formula & space group & system & functional & volume [Å³ per atom] & measured \\
\hline
Ca$_{5}$Pd$_{9}$Tl$_{2}$B$_{2}$ & P$\bar{6}$m2 & - & r2SCAN meta-GGA & 18.4 & - \\
SrAl$_{2}$Te$_{4}$ & I422 & - & GGA-PBE & 34.0 & - \\
KSrFeIrO$_{6}$ & I$\bar{4}$ & - & r²SCAN+U & 12.1 & - \\
TaPtSi & Pnma & - & r2SCAN meta-GGA & 15.1 & - \\
RuP3 & P-1 & - & r2SCAN meta-GGA & 15.3 & - \\
Na2AgH3 & Cmc21 & - & r2SCAN meta-GGA & 14.3 & - \\
SrGa$_{4}$ & I4/mmm & - & r2SCAN meta-GGA & 20.9 & volume = 21.19 Å³/atom (diffraction) \\
Li$_{5}$Mn$_{7}$Ge$_{4}$ & P$\bar{4}$3m & - & GGA-PBE & 13.0 & - \\
Na2PtSb2 & Cmcm & no spin & GGA-PBE & 26.9 & - \\
Tm$_{2}$O$_{2}$(CN$_{2}$) & P$\bar{3}$m1 & - & r2SCAN meta-GGA & 13.2 & - \\
FeAsP & Pmn21 & - & r2SCAN meta-GGA & 13.8 & - \\
ordered Mg$_{0.5}$Zn$_{0.5}$Be$_{2}$N$_{2}$ & R3m & - & HSEsol & 7.7 & - \\
NaLuPb & P6$_{3}$/mmc & - & r2SCAN meta-GGA & 25.9 & - \\
o-silicon diphosphide & Pbam & - & r²SCAN+rVV10 & 20.6 & SiP2 (Pa-3): volume = 15.28 Å³/atom (diffraction) \\
Cs$_{3}$RhTl$_{2}$Pb$_{2}$ & P4/mmm & - & r2SCAN meta-GGA & 48.3 & - \\
Co$_{2}$TcO$_{4}$ & Imm2 & - & r²SCAN+U & 11.0 & - \\
MnRu$_{2}$Te & Fm$\bar{3}$m & - & GGA-PBE & 15.5 & - \\
CaO$_{2}$ (calcium peroxide) & P$\bar{1}$ & NSP calculation & r2SCAN meta-GGA & 12.5 & - \\
RbBrCl & I4/mmm & - & r²SCAN+rVV10 & 35.3 & - \\
Cs$_{2}$PbF$_{6}$ & Fm$\bar{3}$m & - & r2SCAN meta-GGA & 21.9 & - \\
Ca$_{2}$Pt$_{2}$In & Immm & - & r2SCAN meta-GGA & 22.6 & - \\
orthorhombic FeMoO₄Br & Imm2, orthorhombic & - & r²SCAN+U & 18.7 & - \\
SiC (silicon carbide) & Cmc2$_{1}$ & - & GGA-PBE & 10.7 & SiC (R3m): volume = 10.33 Å³/atom (diffraction) \\
Rb$_{2}$AgTaTe$_{4}$ & Fddd & - & r²SCAN+rVV10 & 37.5 & - \\
La$_{3}$RuO$_{4}$N$_{2}$ & Pc & - & r2SCAN meta-GGA & 15.0 & - \\
BeGeP$_{2}$ & I$\bar{4}$2d & - & r²SCAN+rVV10 & 17.4 & - \\
Na$_{2}$CdO$_{2}$ & Pbcn & - & GGA-PBE & 15.3 & - \\
Y3Fe5O12 & Ia-3d & - & r²SCAN+U & 11.9 & volume = 11.85 Å³/atom (diffraction) \\
Hg2SiTe4 & I-4 & - & r²SCAN+rVV10 & 32.0 & - \\
ordered InAs$_{0.5}$P$_{0.5}$ & P$\bar{4}$m2 & - & r2SCAN meta-GGA & 27.1 & - \\
LiZr3Sb5 & P63/mcm & - & r2SCAN meta-GGA & 22.8 & - \\
SrSi$_{2}$ (strontium disilicide) & P4$_{2}$/mmc & - & r2SCAN meta-GGA & 23.0 & SrSi2 (P4332): volume = 23.04 Å³/atom (diffraction) \\